Calculated properties

C12H6N2O2S2 (P21/c, no. 14)
functional: r2SCAN+D3(BJ)
cell parameter a: 8.196 Å
b-axis lattice constant: 4.698 Å
cell parameter along the c axis: 15.44 Å
crystallographic density Dx: 1.690 g/cm3
average nearest-neighbor distance ⟨dNN⟩: 1.225 Å
lattice parameter β (conventional cell): 114.9 deg
observed: a = 8.236 Å (single crystal, 171 K, single-crystal X-ray diffraction, on the paper's own axes)

Ti3NbC2N2 (R-3m, no. 166), 9 GPa
functional: DFT-r2SCAN
cell parameter a: 3.030 Å
cell parameter along the c axis: 29.71 Å
crystallographic density Dx: 6.084 g/cm3
average nearest-neighbor distance ⟨dNN⟩: 2.125 Å
shortest Ti–neighbor distance in the first coordination shell: 2.114 Å
longest Ti–neighbour distance in the first coordination sphere: 2.151 Å

beta-acetonitrile (C2H3N), uniaxial strain ε = +4.5% along [010]
functional: HSE06+D3
cell parameter a: 5.927 Å
b-axis lattice constant: 5.432 Å
crystallographic density Dx: 1.105 g/cm3
average nearest-neighbor distance ⟨dNN⟩: 1.112 Å
shortest C–neighbor distance in the first coordination shell: 1.091 Å
longest C–neighbour distance in the first coordination sphere: 1.155 Å
observed: C2H3N (Cmc21): a = 6.187, b = 5.282, c = 7.887 Å (206 K, diffraction, on the paper's own axes)

SrLa2RuO6 (R-3, no. 148)
functional: DFT-r2SCAN
cell parameter a: 6.121 Å
cell parameter along the c axis: 13.68 Å
crystallographic density Dx: 6.313 g/cm3
average nearest-neighbor distance ⟨dNN⟩: 2.131 Å

Cu2CdGeSe2Te2 (C2)
functional: DFT-HSE06
cell parameter a: 12.94 Å
b-axis lattice constant: 5.998 Å
cell parameter along the c axis: 5.987 Å
crystallographic density Dx: 5.793 g/cm3
average nearest-neighbor distance ⟨dNN⟩: 2.495 Å
lattice parameter β (conventional cell): 116.5 deg

LaCrH6 (R-3m)
functional: DFT-PBEsol
cell parameter a: 4.607 Å
cell parameter along the c axis: 11.70 Å
crystallographic density Dx: 4.564 g/cm3
average nearest-neighbor distance ⟨dNN⟩: 1.790 Å

SrZrN2 (I-42d, no. 122), 3 GPa
functional: DFT-HSE06
cell parameter a: 5.811 Å
cell parameter along the c axis: 8.106 Å
crystallographic density Dx: 5.020 g/cm3
average nearest-neighbor distance ⟨dNN⟩: 2.187 Å
shortest Sr–neighbor distance in the first coordination shell: 2.559 Å
longest Sr–neighbour distance in the first coordination sphere: 2.559 Å

Pb4MnSe2Te3 (I4mm, no. 107), (001) biaxial strain, ε = +2.4%
functional: DFT-HSE06
remark: not the ground state
cell parameter a: 4.558 Å
cell parameter along the c axis: 31.17 Å
crystallographic density Dx: 7.304 g/cm3
average nearest-neighbor distance ⟨dNN⟩: 2.954 Å
shortest Mn–neighbor distance in the first coordination shell: 2.628 Å
longest Mn–neighbour distance in the first coordination sphere: 3.230 Å

SrRuO3 (P63mc, no. 186), 15 GPa
functional: DFT-r2SCAN
cell parameter a: 5.259 Å
cell parameter along the c axis: 4.903 Å
crystallographic density Dx: 6.693 g/cm3
average nearest-neighbor distance ⟨dNN⟩: 2.097 Å
observed: SrRuO3 (orthorhombic perovskite, Pnma) at ambient pressure: density 6518 kg/m³

Ge2SeTe, sheet, uniaxial strain of +1.5% parallel to the shortest primitive vector
functional: DFT-PBEsol
cell parameter a: 4.116 Å
b-axis lattice constant: 4.158 Å
average nearest-neighbor distance ⟨dNN⟩: 2.599 Å
height difference Δz between the highest and lowest atoms: 2.840 Å
shortest Te–neighbor distance in the first coordination shell: 2.715 Å
longest Te–neighbour distance in the first coordination sphere: 2.839 Å

MnCo3Al2 (P-3m1, no. 164)
functional: DFT-PBEsol
cell parameter a: 3.981 Å
cell parameter along the c axis: 9.770 Å
crystallographic density Dx: 7.076 g/cm3
average nearest-neighbor distance ⟨dNN⟩: 2.430 Å
shortest Co–neighbor distance in the first coordination shell: 2.416 Å
longest Co–neighbour distance in the first coordination sphere: 2.476 Å

BaAlSiF (P4/nmm, no. 129)
functional: DFT-r2SCAN
cell parameter a: 4.196 Å
cell parameter along the c axis: 9.876 Å
crystallographic density Dx: 4.037 g/cm3
average nearest-neighbor distance ⟨dNN⟩: 2.595 Å

IrCo3Ni (Imm2, no. 44), (010) biaxial strain, ε = -1%
functional: DFT-PBEsol
cell parameter a: 2.528 Å
b-axis lattice constant: 3.540 Å
cell parameter along the c axis: 12.35 Å
crystallographic density Dx: 12.85 g/cm3
average nearest-neighbor distance ⟨dNN⟩: 2.400 Å
shortest Ni–neighbor distance in the first coordination shell: 2.358 Å

N (P-1, no. 2), uniaxial strain ε = -1.5% along [010]
functional: rev-vdW-DF2
cell parameter a: 3.975 Å
b-axis lattice constant: 3.888 Å
cell parameter along the c axis: 5.257 Å
crystallographic density Dx: 1.145 g/cm3
average nearest-neighbor distance ⟨dNN⟩: 1.111 Å
shortest N–neighbor distance in the first coordination shell: 1.111 Å
observed: unstrained N (solid): density 1.03 g/cm³ (frozen solid)

Cd5Hg2STe6 (Cm, no. 8), (001) biaxial strain, ε = +1.2%
functional: DFT-HSE06
cell parameter a: 15.35 Å
b-axis lattice constant: 4.635 Å
cell parameter along the c axis: 13.48 Å
crystallographic density Dx: 6.121 g/cm3
average nearest-neighbor distance ⟨dNN⟩: 2.769 Å
shortest Te–neighbor distance in the first coordination shell: 2.831 Å

Cd3Hg2ZnTe6 (P3m1, no. 156), (0001) biaxial strain, ε = +0.8%
functional: DFT-HSE06
cell parameter a: 4.621 Å
cell parameter along the c axis: 22.50 Å
crystallographic density Dx: 6.264 g/cm3
average nearest-neighbor distance ⟨dNN⟩: 2.805 Å
shortest Te–neighbor distance in the first coordination shell: 2.675 Å
longest Te–neighbour distance in the first coordination sphere: 2.849 Å